DFT results

When GeRuO$_{4}$ in Cmmm, no. 65 is calculated with r²SCAN, the heat of formation is -1.45 eV/atom.
When MgGaSiN3 in Cc is calculated with an optimally tuned hybrid (PBE-based, with a spin-orbit correction), the computed energy difference ΔE$_{g}$ between the smallest direct and fundamental band gaps using the optimally tuned (OT) hybrid is 0.15 eV.
We ran r²SCAN on MoNi$_{3}$Cu$_{4}$O$_{8}$ in R$\bar{3}$m, no. 166 and found that its shear modulus μ is 43 GPa and its Young modulus is 118 GPa.
We ran r²SCAN on ZnV$_{2}$C MAX phase and found that its shear modulus μ is 110 GPa and its Young modulus is 273 GPa.
We ran r²SCAN on Ga4SnO8 in C2/m and found that its compression modulus is 165 GPa.
When the (221) surface of LiMgAgSi in F-43m is calculated with r2SCAN+rVV10, the γ$_{surf}$ is 0.81 J m-2.
When chalcopyrite AlCuTe$_{2}$ is calculated with r²SCAN, the heat of formation is -0.42 eV/atom.
When Ca$_{3}$Sb$_{2}$ in Pnma, no. 62 is calculated with r²SCAN, the net spin moment is 0.00 μB per atom.
We ran Boltzmann equation in PET-MAD, on a structure that the potential relaxed and DFT didn't on SnBe$_{2}$As$_{6}$ in C2/m, no. 12 (temperature: 300) and found that its mean lattice thermal conductivity κ$_{L}$ at 300 K (BTE, machine learning potential) is 17.57 W/m·K, its lattice thermal conductivity along the most conductive direction at 300 K from the Boltzmann transport equation with a machine-learned potential is 34.27 W/m·K, its lowest principal lattice thermal conductivity (LTC) at 300 K from a phonon BTE calculation with a machine learning potential (MLP) is 4.71 W/m·K, its anisotropy factor κ$_{lat}$(max)/κ$_{lat}$(min) at T = 300 K from the BTE with MLIP force constants is 7.28, its orientation-averaged phonon thermal conductivity at 300 K excluding phonon-isotope scattering (BTE with MLIP force constants) is 18.01 W/m·K and its mean relative phonon linewidth at 300 K (BTE, machine-learning potential) is 0.39 %.
When SrC$_{2}$ in Cmce, no. 64 is calculated with r²SCAN, the mean atomic volume is 19.1 A^3/atom. Experiment gives SrC2 (I4/mmm) a volume of 19.09 Å³/atom (diffraction).
When SrThAsP in R3m (temperature: 300, grain: 50) is calculated with r2SCAN+rVV10, the max. principal κ$_{L}$ (300 K, BTE, r2SCAN) is 8.71 W/m·K, the isotope-pure κ$_{ph}$ at T = 300 K, averaged over directions (BTE, r2SCAN) is 7.67 W/m·K, the four-phonon scattering rate of heat-carrying phonons normalized to their total rate at 300 K (Boltzmann equation, r2SCAN functional) is 5.4 %, the κ-weighted median phonon MFP (r2SCAN, BTE, 300 K) is 46.7 nm, the lattice thermal conductivity along the a axis at 300 K from the Boltzmann transport equation with r2SCAN is 8.71 W/m·K and the component of the lattice thermal conductivity tensor along b at 300 K (DFT-r2SCAN, BTE) is 8.71 W/m·K.
When ordered KIn$_{0.5}$Ga$_{0.5}$Sn$_{2}$ in Cc, no. 9 is calculated with r²SCAN, the compression modulus is 35 GPa.
We ran r²SCAN on Co$_{3}$B in Cmcm, no. 63 and found that its mean atomic volume is 9.2 A^3/atom. Experiment gives Co3B (Pnma) a volume of 9.54 Å³/atom (diffraction).
When Ag3Sn in Pm-3m is calculated with r²SCAN, the electron-phonon resistivity at 300 K is 8.1 μΩ-cm. Experiment gives Ag3Sn (Cu3Ti type (oP8), Pmmn) a resistivity of 12.5 μΩ cm.
We ran r²SCAN on the (31-2) surface of LiLu2Mg2AsS4 in C2/m and found that its valence band maximum below the vacuum level is 4.74 eV.
When Cu$_{2}$SiO$_{3}$ in Cmcm, no. 63 is calculated with HSE, the heat of formation is -1.65 eV/atom.